Simulation summary

* hexagonal NaAlSbH (#186): r2SCAN+D3(BJ) mean atomic volume 22 Å3/atom
* α-Bi2SeO5: r2SCAN+D3(BJ) mean atomic volume 16 Å3/atom; vs experiment: volume 15.91 Å³/atom (293 K, diffraction)
* RuSn (P63/mmc): DFT-PBEsol mean atomic volume 19 Å3/atom
* monoclinic HgZn3S4 (#8), at p = 0.5 GPa: MACE-MPA-0 (machine-learned potential) mean atomic volume 22 Å3/atom
* rhombohedral WMoO6 (#160), uniaxial strain ε = +1% along [0001]: DFT-PBEsol mean atomic volume 14 Å3/atom
* cubic MgO (#225), uniaxial strain ε = +1.6% along [110]: DFT-r2SCAN mean atomic volume 9 Å3/atom; vs experiment: unstrained MgO (Fm-3m): volume 9.34 Å³/atom (diffraction)
* Li3YSc2S3Te3 (P31m): PET-OMAD-S (machine-learned potential) mean atomic volume 24 Å3/atom
* orthorhombic KNa2ZnH5 (#71): PET-OMat-S (machine-learned potential) mean atomic volume 13 Å3/atom
* wolframite InTaO4: DFT-PBEsol mean atomic volume 12 Å3/atom; vs experiment: volume 11.98 Å³/atom (diffraction)
* SnPtO4 (P2/m): AM05 mean atomic volume 12 Å3/atom
* delafossite CuFeO2 (R-3m): r2SCAN+rVV10 mean atomic volume 11 Å3/atom; vs experiment: volume 11.41 Å³/atom (diffraction)
* tetragonal ZnInGa (#129): PET-OMAD-S (machine-learned potential) mean atomic volume 19 Å3/atom
* tetragonal AgPt (#129), SL with (m, n) = (4, 4): PET-OMAD-S (machine-learned potential) mean atomic volume 16 Å3/atom
* hexagonal Ru5Cu3 (#187): DFT-PBEsol mean atomic volume 13 Å3/atom
* tetragonal CO2 (#136), at p = 2 GPa: PET-MAD-S 1.6+D3(BJ) (machine-learned potential) mean atomic volume 12 Å3/atom; vs experiment: CO2 (Pa-3) at ambient pressure: volume 14.82 Å³/atom (150 K, diffraction)
* rhombohedral GaAlB2N4 (#160), biaxially strained by +0.5% in the (0001) plane: DFT-PBEsol mean atomic volume 8 Å3/atom